As measured, LiBiF4 (I41/a) has a volume of 13.25 Å³/atom (diffraction). PBE0 gives LiBiF4 (I41/a) a cell volume per atom of 13 A^3/atom.
r²SCAN gives SnZnCu2SeS3 (Cm) a cell volume per atom of 21 A^3/atom.
r²SCAN gives Bi10Ba8O27 (R-3) a cell volume per atom of 17 A^3/atom.
r²SCAN gives Rh3Ca4 (I-43d) a cell volume per atom of 23 A^3/atom.
r²SCAN gives TaNa5O5 (C2/c) a cell volume per atom of 14 A^3/atom.
HSEsol gives molybdenum oxide trifluoride (MoOF3) (P21/c) a cell volume per atom of 14 A^3/atom.
r²SCAN+rVV10 gives NiSr2 (Pnma) a cell volume per atom of 36 A^3/atom.
r²SCAN predicts that Hf2PtCu (Fm-3m) has a cell volume per atom of 18 A^3/atom.
r²SCAN gives SrMgAl (Imma) a cell volume per atom of 27 A^3/atom.
r²SCAN predicts that Pd4Ba3As4 (Pmmm) has a cell volume per atom of 24 A^3/atom.
r²SCAN gives Al3NdCaO7 (Cmm2) a cell volume per atom of 13 A^3/atom.
r²SCAN gives Ga9Dy3Li2 (Immm) a cell volume per atom of 18 A^3/atom.
r²SCAN gives Ru2Dy5Te2 (Cmcm) a cell volume per atom of 26 A^3/atom.
r²SCAN predicts that Cd2MgTe3 (Cmc21) has a cell volume per atom of 35 A^3/atom.
r²SCAN+rVV10 gives Ge4SeS3 (P-1) a cell volume per atom of 22 A^3/atom.
As measured, ZnCl2 (P21/c) has a volume of 25.10 Å³/atom (diffraction). HSE06+D3 gives α-zinc(II) chloride a cell volume per atom of 24 A^3/atom.
r²SCAN gives RhNi2La2 (Cmce) a cell volume per atom of 20 A^3/atom.
r²SCAN gives NiNd3Te (P21/m) a cell volume per atom of 29 A^3/atom.
r²SCAN predicts that PdMgEr (P-62m) has a cell volume per atom of 21 A^3/atom.
HSE06 predicts that AlZn2CuTe4 (I-42m) has a cell volume per atom of 28 A^3/atom.
r²SCAN predicts that IrBa3N3 (P63/m) has a cell volume per atom of 23 A^3/atom.
r²SCANh gives NbLi5O5 (C2/m) a cell volume per atom of 10 A^3/atom.
HSE06+D3 gives InNa3Rb2O4 (Pnnm) a cell volume per atom of 17 A^3/atom.
PBEsol predicts that La2CdGe3 (Pnma) has a cell volume per atom of 24 A^3/atom.
As measured, CdIn2O4 (Fd-3m) has a volume of 13.75 Å³/atom (diffraction). r²SCAN gives spinel cadmium indium oxide a cell volume per atom of 14 A^3/atom.
Experimentally, InF3 (R-3c) has a volume of 15.19 Å³/atom (diffraction). r²SCAN predicts that indium trifluoride (InF3) (R-3c) has a cell volume per atom of 15 A^3/atom.
r²SCAN+rVV10 gives AgZn2AlSe4 (I-42m) a cell volume per atom of 23 A^3/atom.
r²SCAN predicts that Zn2SrN2 (P-3m1) has a cell volume per atom of 13 A^3/atom.
Experimentally, SnGaEu (P63/mmc) has a volume of 26.69 Å³/atom (292 K, diffraction). r²SCAN gives SnGaEu (P63/mmc) a cell volume per atom of 27 A^3/atom.
r²SCAN predicts that Al3Ti2 (P4/m) has a cell volume per atom of 16 A^3/atom.
r²SCAN+rVV10 predicts that CoTa4As (I422) has a cell volume per atom of 16 A^3/atom.
r²SCAN predicts that GaHfGe (Cmcm) has a cell volume per atom of 18 A^3/atom.